Calculated properties

Task: estimate the DFT (r2SCAN) result for CsRbBi₂F₈ [No. 5].
Answer: volume 19 Å³/atom

Task: estimate the hybrid DFT (HSE06) result for Cs₂AuCdI [No. 129] (pressure: 8 GPa) (remark: without LO-TO splitting).
Answer: top optical phonon 134 cm-1

Task: estimate the SevenNet-l3i5 (machine-learned potential) result for Ru₈Ga [No. 139].
Answer: shear modulus (Hill average) 67.91 GPa, Young's modulus (Hill average) 189.0 GPa, elastic constant C11 374.9 GPa, elastic constant C12 234.3 GPa, elastic constant C13 261.2 GPa and elastic constant C33 349.9 GPa

Task: estimate the DFT-PBEsol result for SnGe₂C [No. 160].
Answer: elastic constant C33 203.6 GPa, elastic constant C44 47.18 GPa, Poisson's ratio (Hill average) 0.238, Vickers hardness (empirical estimate) 8.494 GPa, longitudinal speed of sound in a polycrystal 5.245 km/s and transverse speed of sound in a polycrystal 3.074 km/s

Task: estimate the DFT (r2SCAN) result for HP-clinoenstatite magnesium metasilicate (under biaxial strain of -1.5% in the (001) plane).
Answer: energy relative to the unstrained cell 3.563 meV/atom and mean in-plane stress, positive in tension -3.923 GPa

Q: What does DFT (LDA) give for TiCu₃ [No. 225]?
A: The energy of formation is -0.1 eV/atom.

In the lab, unstrained Lu2Si2O7 (C2/m) shows a volume of 12.51 Å³/atom (293 K, diffraction).
Q: What does PBEsol+D3(BJ) give for β-lutetium pyrosilicate (under biaxial strain of +3% in the (100) plane)?
A: The volume is 13 Å³/atom.

Task: estimate the MACE-MPA-0 (machine-learned potential) result for Sr₂AgAl [No. 225].
Answer: longitudinal speed of sound in a polycrystal 3.504 km/s, transverse speed of sound in a polycrystal 2.084 km/s and elastic Debye temperature 216.9 K